Calculated properties

With EAM (force field), we obtain for Ta6NiPt3 in Amm2 (+1.5% biaxial strain in the (100) plane) an average volume per atom of 17 A^3/atom.
Calculations on tetragonal HgNa2SiS4 in I-42m, No. 121 with HSE06 hybrid DFT yield a calculated bandgap of 2.3 eV.
With DFT (PBEsol), we obtain for monoclinic Sn5GeSi4C2 in Cm, No. 8 a min. optical phonon freq. at Γ (imag. as negative) of 54.82 cm^-1.
With MEAM (force field), we obtain for rock-salt titanium carbide in Fm-3m, No. 225 (remark: without LO-TO splitting) a top zone-centre optical mode of 695 cm^-1.
With DFT-LDA, we obtain for CSe2 in Cmce (at 1.5 GPa) (remark: without LO-TO splitting) a top zone-centre optical mode of 1287 cm^-1.
With r2SCAN meta-GGA, we obtain for tetragonal Pd2GaSi (palladium gallium silicide) in P4/mmm, No. 123 an average volume per atom of 14 A^3/atom.
With DFT (PBEsol), we obtain for NaCd2ScSe3S in Cm a ΔH_f of -1.0 eV atom⁻¹.
Calculations on monoclinic Mo-Ir compound MoIr5 in P2/m, No. 10 with DFT (PBEsol) yield a DOS near E_F (about ±0.4 eV) of 0.700 states/eV per atom.
Measurements on unstrained Ti2Sn (P63/mmc) find a volume of 17.81 Å³/atom (diffraction). With DFT (PBEsol), we obtain for hexagonal Ti-Sn compound Ti2Sn in P63/mmc, No. 194 (+1.5% biaxial strain in the (0001) plane) an average volume per atom of 18 A^3/atom.
With Stillinger-Weber (force field), we obtain for trigonal HgZn3Te4 (mercury zinc telluride) in P3m1, No. 156 an isotropic shear modulus μ (Hill approximation) of 18.53 GPa, an E_Hill of 49.42 GPa, a C11 of 78.79 GPa, a C12 of 38.47 GPa, a C13 of 34.13 GPa and a C33 of 74.86 GPa.
Calculations on trigonal SnTiS2Te2 in P3m1, No. 156 with rVV10 yield a DOS near E_F (about ±0.2 eV) of 0.531 states/eV per atom, an isotropic shear modulus μ (Hill approximation) of 9.09 GPa, an E_Hill of 24.67 GPa, a C11 of 58.35 GPa, a C12 of 22.13 GPa and a C13 of 20.96 GPa.
Experimentally, unstrained ZnTe (sphalerite, F-43m) has a band gap of 2.2 eV. Calculations on ZnTe in F-43m (+1% uniaxial strain along [111]) with HSE06 hybrid DFT yield a calculated minimum direct band gap of 2.191 eV.